## Ti4Al3Si4Ge (C2)
PW91 results
electronic DOS in a window of about ±0.4 eV centered on the Fermi energy: 0.662 states/eV per atom
mixing energy relative to TiSiGe and TiAlSi in the Fdd2 structure: -12.68 meV atom⁻¹

## monoclinic ordered HgS$_{0.5}$Se$_{0.5}$ (#8)
PET-OMat-S (machine-learned potential) results
E$_{f}$: -0.15 eV/atom

## monoclinic PbCd$_{5}$Se$_{3}$S$_{2}$Te (#8)
PBEsol results
mean atomic volume: 29.5 Å^3/atom

## Ti3MoN2 (Imm2), (010) surface, 8.3 Å film
r2SCAN results
WF: 3.58 eV

## Sn2GeSiO8 (C2), neutral Si-on-Sn antisite, 24-atom cell, from the pure elements
PBEsol results
remark: doubtful
E$_{f}$: -4.29 eV

## WC-type WN
PBEsol results
mean atomic volume: 10.1 Å^3/atom
experiment: volume = 10.23 Å³/atom (diffraction)

## orthorhombic WRuO$_{4}$ (#65)
r2SCAN results
electronic DOS in a window of about ±0.4 eV centered on the Fermi energy: 0.421 states/eV per atom

## TiO$_{2}$-II (#60), (001) facet, 9.8 Å thick
r2SCAN results
mean distance to the closest neighbouring atom: 1.837 Å
vertical distance between the film's topmost and bottommost nuclei: 8.950 Å
minimum interatomic distance: 1.815 Å

## monoclinic SnPb$_{3}$Se$_{2}$Te$_{2}$ (#12), (100) facet, 7.2 Å thick
PBEsol results
ionization energy: 4.00 eV

## Ti3AlC2 (P63/mmc), Zr substituting for Ti (3-fold site), 1 in 24
PBEsol results
ΔE$_{sub}$: 0.43 eV

## monoclinic In$_{2}$GaN$_{3}$ (#8)
PET-OMat-S (machine-learned potential) results
E$_{f}$: -0.12 eV/atom

## wurtzite GaN (#186), neutral vacant nitrogen site (Va$_{N}$), simulation box of 36 atoms
PBE+D3(BJ) results
remark: doubtful
total spin magnetic moment of the cell: 0.412 μ_B
largest on-site spin moment: 0.052 μ_B

## orthorhombic PtNiCu$_{2}$Al$_{4}$ (#25)
revPBE results
electronic DOS in a window of about ±0.4 eV centered on the Fermi energy: 0.261 states/eV per atom

## tetragonal RuCoGaAl (#99), (110) facet, 8.4 Å thick
RPBE results
WF: 4.64 eV

## trigonal AlBNSb (#156), neutral vacant aluminum site (Va$_{Al}$), simulation box of 36 atoms
PBEsol results
electronic DOS in a window of about ±0.4 eV centered on the Fermi energy: 0.103 states/eV per atom

## trigonal ordered ZnS$_{0.75}$Te$_{0.25}$ (#156), (11$\bar{2}$0) facet, 3.9 Å thick
RPBE results
electron affinity (EA): 2.51 eV